Formula & Space group & Method & Theoretical band gap [eV] & observed \\
\hline
potassium barium magnesium arsenide (K2BaMgAs2) & Pmc21 & DFT-HSE06 & 1.12 & - \\
ordered InSe0.5S0.5 & C2/c & DD-r2SCANH with spin-orbit coupling & 0.92 & - \\
Cd5Te4Cl2 & P-4m2 & r2SCAN+rVV10 & 1.18 & - \\
monoclinic MgWO4 & - & r2SCAN+rVV10 & 3.80 & band gap 4.06 eV (wolframite, direct, optical absorption) \\
InGa2Se2S & P1 & DD-RSH-CAM with spin-orbit coupling & 2.20 & - \\
calcium mercury oxide (CaHgO2) & R-3m & G0W0 with spin-orbit coupling & 4.31 & - \\
full-Heusler MgPd2Sb & - & DFT-PBE & 0.00 & - \\
CaAgAl2 intermetallic & R-3m & DFT-PBEsol & 0.00 & - \\
Zr2Se3S3 & Pm & DFT-HSE06 & 1.27 & - \\
Ru2GaAl2 & I4/mmm & DFT-r2SCAN & 0.00 & - \\
LiLu(CN2)2 & C2/m & DFT-HSE06 & 4.40 & - \\
BiAsO4 & Pmn21 & DD-r2SCANH with spin-orbit coupling & 4.37 & - \\
Li6NBr3 & Fm-3m & r2SCAN+D4 & 2.85 & - \\
Ba2SbO4 & C2/m & DFT-r2SCAN & 1.06 & - \\
α-WP2 & - & DFT-r2SCAN & 0.00 & WP2 (Cmc21): band gap 0 eV (a metal, no gap) \\
Hg3SO4 & Cm & DFT-HSE06 & 1.88 & - \\